Simulation summary

crystal & space group & system & method & remark & result & measured \\
\hline
TiSnSr2O6 & Pmm2 & - & r²SCAN & - & formation energy from the elements -2.95 eV atom⁻¹ & - \\
willemite-II silicon nitride & - & uniaxially strained by +1% along [111] & HSE06@PBE & - & theoretical min. direct gap 5.656 eV & unstrained Si3N4 (cubic spinel, Fd-3m): band gap = 4.8 eV (powder, soft X-ray absorption and emission spectroscopy) \\
Hg5Se2Te3 & I-4m2 & - & PBE & - & single-crystal elastic constant C44 18.40 GPa; ν (Hill average) 0.344; polycrystalline P-wave velocity 2.695 km/s; speed of sound (shear waves, polycrystal) 1.313 km/s; Debye temperature derived from elastic moduli 135.0 K & - \\
HfZr3WC5 & R3m & -3% uniaxial strain along [11-20] & vdW-DF-cx & - & mean density of states in a window of roughly ±0.2 eV centred on EF 0.229 states/eV per atom & - \\
hafnium orthosilicate & P-421m & - & PBEsol & - & low-frequency dielectric constant 30.9 & HfSiO4 (I41/amd): static permittivity = 9.71 (powder, LCR meter at 1 MHz) \\
TaRuCoIn & P4mm & - & PET-OMat-S (machine-learned potential) & - & B0 167 GPa & - \\
mercuric telluride & P3221 & - & PBEsol & - & single-crystal elastic constant C13 26.52 GPa; single-crystal elastic constant C33 57.16 GPa; single-crystal elastic constant C44 18.73 GPa; ν (Hill average) 0.296; polycrystalline P-wave velocity 2.405 km/s; speed of sound (shear waves, polycrystal) 1.294 km/s & HgTe (F-43m): Poisson's ratio = 0.35 (290 K, Hill average from single-crystal stiffnesses), longitudinal speed of sound = 2.76 km/s (298 K) \\
Al2LuScO6 & P4/mmm & - & SevenNet-0 (machine-learned potential) & without LO-TO splitting & top zone-centre optical mode 880 cm^-1 & - \\
PtIr & R-3m & - & r²SCAN & - & wavenumber of the lowest-lying optical phonon at the Brillouin zone centre (negative if imaginary) 110.4 cm^-1 & - \\
CoFeB2 & P21/m & - & PBE & - & shortest center-to-vertex distance in the B coordination polyhedron 1.809 Å; distance from boron to the furthest atom in its first coordination sphere 1.818 Å & - \\
FeNa2O3 & Cmc21 & -0.5% equibiaxial strain in (001) & revTPSS & - & hole effective mass (harmonic mean over directions) 2.144 mₑ; largest local spin magnetic moment μ_spin 2.743 μ_B & - \\
Ta2O4S & C2/m & under 3 GPa & mBJ & - & theoretical energy band gap 0.75 eV & - \\
GaInNAs & Cm & - & MACE-MPA-0+D3(BJ) (machine-learned potential) & - & wavenumber of the lowest-lying optical phonon at the Brillouin zone centre (negative if imaginary) 29.02 cm^-1 & - \\
chromium disilicide & P6422 & uniaxially strained by -2.4% along [0001] & rSCAN & - & effective mass of electrons 0.91 mₑ & unstrained CrSi2 (C40, P6222): electron mass = 7 m_e (density-of-states, approximate) \\
bismuth(III) telluride & - & ultrathin sheet & LDA & - & wavenumber of the lowest-lying optical phonon at the Brillouin zone centre (negative if imaginary) 39.37 cm^-1 & - \\
Sn6In3PdAu2 & Cm & - & PBE & - & formation energy from the elements -0.06 eV atom⁻¹ & - \\
BiPt2Y5 & I4/mcm & - & PET-OMat-S (machine-learned potential) & - & cell volume per atom 26.4 Å³ per atom & - \\
CuPt-ordered GaInAs2 & - & - & CHGNet 0.3.0 (machine-learned potential) & - & cell volume per atom 26.6 Å³ per atom & - \\
ZnCdCaO3 & P3m1 & - & PBEsol & - & theoretical min. direct gap 0.583 eV & - \\
gamma-tin(IV) nitride & - & under 3 GPa & PBEsol & doubtful & hole effective mass (harmonic mean over directions) 0.808 mₑ & - \\
NbVO4 & Pmma & magnetic moments reversed on every other (010) plane & PBEsol & - & mass density 3.420 g/cc; mean distance to the closest neighbouring atom 1.852 Å & - \\
IrCoNiAl3 & P3m1 & - & MACE-MPA-0 (machine-learned potential) & - & wavenumber of the lowest-lying optical phonon at the Brillouin zone centre (negative if imaginary) 139.2 cm^-1 & - \\
Os4RuPd & Cmme & with the lattice vectors of PdRuFe4 & PBE & - & mean density of states in a window of roughly ±0.4 eV centred on EF 1.313 states/eV per atom & - \\
molybdenum ditelluride & - & ultrathin sheet, under an in-plane biaxial strain of +1.2% & PBEsol & - & CBM depth below vacuum 3.88 eV & - \\